Calculated properties

In experiments on MoSi2 (I4/mmm), the highest zone-centre phonon is 440 cm⁻¹ (Raman scattering).
Q: What does DFT-PBEsol give for α-MoSi<sub>2</sub> (remark: without LO-TO splitting)?
A: The highest Γ-point phonon frequency is 437 cm-1.

Task: estimate the DFT-PBEsol result for WVN<sub>2</sub> (P-3m1, #164) (remark: without LO-TO splitting).
Answer: highest Γ-point phonon frequency 636 cm-1

Task: estimate the SevenNet-l3i5 (machine-learned potential) result for ordered Sc<sub>0.5</sub>In<sub>0.25</sub>Al<sub>0.25</sub>N (Cmmm, #65) (remark: without LO-TO splitting).
Answer: highest Γ-point phonon frequency 631 cm-1

Q: What does PET-OMat-S (machine-learned potential) give for SrTiO2Se (Pmm2) (remark: without LO-TO splitting)?
A: The highest Γ-point phonon frequency is 770 cm-1.

Task: estimate the revTPSS result for ordered AlP<sub>0.5</sub>Sb<sub>0.5</sub> (R3m, #160) (biaxial ε<sub>∥</sub> = +1%, (0001) plane) (remark: without LO-TO splitting).
Answer: highest Γ-point phonon frequency 410 cm-1

Q: What does SevenNet-l3i5 (machine-learned potential) give for HfWO<sub>5</sub> (Cc, #9) (remark: without LO-TO splitting)?
A: The highest Γ-point phonon frequency is 916 cm-1.

Task: estimate the PET-MAD-S 1.6 (machine-learned potential) result for CaHfMoO<sub>6</sub> (F-43m, #216) (remark: without LO-TO splitting).
Answer: highest Γ-point phonon frequency 958 cm-1

Measurements on unstrained TiO2 (anatase, I41/amd) find a highest zone-centre phonon of 639 cm⁻¹ (powder, Raman).
Q: What does PBEsol+D3(BJ) give for anatase TiO<sub>2</sub> (I4<sub>1</sub>/amd, #141) (biaxial ε<sub>∥</sub> = -2%, (001) plane) (remark: without LO-TO splitting)?
A: The highest Γ-point phonon frequency is 676 cm-1.

Q: What does PET-MAD-S 1.6 (machine-learned potential) give for Sn<sub>2</sub>PbSi (P-4m2, #115) (remark: without LO-TO splitting)?
A: The highest Γ-point phonon frequency is 307 cm-1.

Q: What does r2SCAN+rVV10 give for romarchite (SnO) (biaxial ε<sub>∥</sub> = +1.5%, (001) plane) (remark: without LO-TO splitting)?
A: The highest Γ-point phonon frequency is 452 cm-1.

Task: estimate the PET-OMat-S (machine-learned potential) result for ordered W<sub>0.5</sub>Mo<sub>0.5</sub> (Cmmm, #65) (remark: without LO-TO splitting).
Answer: highest Γ-point phonon frequency 240 cm-1

Q: What does GFN1-xTB (tight binding) give for GaAl<sub>2</sub>P<sub>2</sub>As (Imm2, #44) (remark: without LO-TO splitting)?
A: The highest Γ-point phonon frequency is 397 cm-1.

Task: estimate the DFT (LDA) result for a sheet of NiI2 (remark: without LO-TO splitting).
Answer: highest Γ-point phonon frequency 178 cm-1

Task: estimate the DFT-PBE result for LiCaMg<sub>2</sub> (P4/mmm, #123) (biaxial ε<sub>∥</sub> = +1.2%, (001) plane) (remark: without LO-TO splitting).
Answer: highest Γ-point phonon frequency 285 cm-1

Q: What does PET-OMat-S (machine-learned potential) give for TaWRu<sub>2</sub> (Pmmm, #47) (remark: without LO-TO splitting)?
A: The highest Γ-point phonon frequency is 207 cm-1.

Experimentally, unstrained WSe2 (P63/mmc) has a highest zone-centre phonon of 310 cm⁻¹ (resonant Raman scattering).
Q: What does optB88-vdW give for 2H-WSe<sub>2</sub> (P6<sub>3</sub>/mmc, #194) (biaxial ε<sub>∥</sub> = -1%, (0001) plane) (remark: without LO-TO splitting)?
A: The highest Γ-point phonon frequency is 298 cm-1.

Task: estimate the Stillinger-Weber (force field) result for Cd₃SSeTe (P3m1) (+3% (0001) biaxial strain) (remark: without LO-TO splitting).
Answer: highest Γ-point phonon frequency 335 cm-1

Task: estimate the DFT-PBEsol result for ordered Mg<sub>0.5</sub>Zn<sub>0.5</sub>GeO<sub>3</sub> (R3, #146) (remark: without LO-TO splitting).
Answer: highest Γ-point phonon frequency 680 cm-1

Task: estimate the PET-MAD-S 1.6 (machine-learned potential) result for Hf<sub>5</sub>C<sub>2</sub>N<sub>3</sub> (R-3m, #166) (remark: without LO-TO splitting).
Answer: highest Γ-point phonon frequency 605 cm-1

Q: What does DFT (LDA) give for GeScGaTe<sub>4</sub> (R3m, #160) (remark: without LO-TO splitting)?
A: The highest Γ-point phonon frequency is 248 cm-1.

Experimentally, Si0.5Ge0.5 (diamond-type random alloy, Fd-3m) has a highest zone-centre phonon of 490 cm⁻¹ (film, 300 K, Raman scattering).
Task: estimate the GFN1-xTB (tight binding) result for ordered Si<sub>0.5</sub>Ge<sub>0.5</sub> (Imm2, #44) (remark: without LO-TO splitting).
Answer: highest Γ-point phonon frequency 378 cm-1

Task: estimate the DFT-PBEsol result for YScN<sub>2</sub> (I4<sub>1</sub>/amd, #141) (remark: without LO-TO splitting).
Answer: highest Γ-point phonon frequency 482 cm-1

Q: What does SevenNet-l3i5 (machine-learned potential) give for CuGa<sub>5</sub>Se<sub>8</sub> (F-43m, #216) (using the CuAl<sub>5</sub>Se<sub>8</sub> cell parameters) (remark: without LO-TO splitting)?
A: The highest Γ-point phonon frequency is 253 cm-1.

Task: estimate the MACE-MPA-0 (machine-learned potential) result for Cr<sub>2</sub>Se<sub>3</sub> (R-3, #148) (using the Cr<sub>2</sub>S<sub>3</sub> cell parameters) (remark: without LO-TO splitting).
Answer: highest Γ-point phonon frequency 252 cm-1

In the lab, GaAs (P63mc) shows a highest zone-centre phonon of 267 cm⁻¹ (nanostructure, Raman scattering at room temperature).
Task: estimate the DFT-PBE result for wurtzite GaAs (P6<sub>3</sub>mc, #186) (uniaxial [11-20] strain of +3.6%, laterally clamped) (remark: without LO-TO splitting).
Answer: highest Γ-point phonon frequency 249 cm-1

When AlP (F-43m) is measured, the zone-centre TO phonon is 440 cm⁻¹ (zincblende).
Q: What does DFT-PBEsol give for zinc-blende AlP (remark: without LO-TO splitting)?
A: The highest Γ-point phonon frequency is 434 cm-1.

Q: What does MACE-MPA-0 (machine-learned potential) give for Al5PAs4 (I-4) (remark: without LO-TO splitting)?
A: The highest Γ-point phonon frequency is 382 cm-1.

Q: What does optB88-vdW give for Zn7S4Se3 (R3m) (remark: without LO-TO splitting)?
A: The highest Γ-point phonon frequency is 334 cm-1.

Task: estimate the DFT (LDA) result for CrNbS4 (P-6m2) (at 8 GPa) (remark: doubtful; without LO-TO splitting).
Answer: highest Γ-point phonon frequency 484 cm-1

Q: What does PET-OMat-S (machine-learned potential) give for Sc<sub>2</sub>In<sub>2</sub>AlBN<sub>6</sub> (Cm, #8) (remark: without LO-TO splitting)?
A: The highest Γ-point phonon frequency is 827 cm-1.

Measurements on unstrained SiC (3-layer polytype, F-43m) find a highest zone-centre phonon of 795 cm⁻¹ (Raman).
Q: What does DFT-PBEsol give for 4H-SiC (uniaxially strained by +0.8% along [1-100]) (remark: without LO-TO splitting)?
A: The highest Γ-point phonon frequency is 905 cm-1.

Q: What does PET-MAD-S 1.6 (machine-learned potential) give for GaH<sub>2</sub>F (P4/mmm, #123) (remark: without LO-TO splitting)?
A: The highest Γ-point phonon frequency is 1717 cm-1.